Computed values

r2SCAN+rVV10 predicts that P4Te3 in R-3m has a ρ of 5.352 g/cm³, an avg. NN distance r_NN of 2.653 Å, a lattice parameter along the a axis of 3.817 Å, a cell length c of 37.37 Å and a mean first-shell distance at the P site of 2.669 Å.
HSEsol gives a sheet of CrAsSe4 (-3% biaxial strain in its plane) a computed bandgap of 0.00 eV.
optB88-vdW predicts that trigonal Cd6SeTe5 in #156 has an average electron effective mass of 0.05 m_0.
LAK gives TaAlB4 in Pmmm a computed bandgap of 0.00 eV.
r²SCAN gives a sheet of Sb2Se2Te (+0.75% uniaxial strain in its plane, at right angles to a shortest lattice vector) an ionization energy of 5.66 eV.
GGA-PBE predicts that rhombohedral ScInN2 in #166 has a low-frequency dielectric constant of 47.5.
GGA-PBEsol gives tetragonal Hf2GeSiO8 in #82 a compression modulus of 246 GPa.
GGA-PBE gives tetragonal CoAgAl in #107 a lattice parameter along the a axis of 2.922 Å, a cell length c of 9.833 Å, a ρ of 7.666 g/cm³, an avg. NN distance r_NN of 2.518 Å, a shortest center-to-vertex distance in the Al coordination polyhedron of 2.397 Å and a distance from Al to its farthest first-shell neighbor of 2.397 Å.
GGA-PBEsol gives simple cubic elemental antimony a volume of 28.9 Å3/atom. Measurements on it find a volume of 31.55 Å³/atom (diffraction).
GGA-PBEsol predicts that orthorhombic HfSiCSn in #25 has a volume of 17.9 Å3/atom.
GGA-PBEsol gives orthorhombic InGaPSb in #25 a softest optical mode frequency at q = 0 (negative if unstable) of 50.53 1/cm.
HSE06@PBE predicts that a sheet of indium(II) sulfide has a computed bandgap of 2.76 eV.
GGA-PBEsol predicts that GaAl2P3 in I-4m2 (+2% biaxial strain in the (100) plane, other dimensions held) (remark: doubtful) has an average electron effective mass of 0.34 m_0.
PW91 gives rhombohedral zinc tin trioxide in #155 (started as R32) a hole effective mass (harmonic mean over directions) of 1.698 m_0.
r²SCAN predicts that orthorhombic caesium tetrabromozincate in #62 (+0.5% uniaxial strain along [010]) has an average electron effective mass of 0.38 m_0.
r²SCAN gives trigonal W2SSe2Te in #156 (P3m1 order with 5% unlike pairs) (remark: doubtful: it includes the strain energy of another functional's geometry) an energy difference ΔE with respect to the P3m1 arrangement having 0% dissimilar-atom pairs of 1.007 meV atom⁻¹.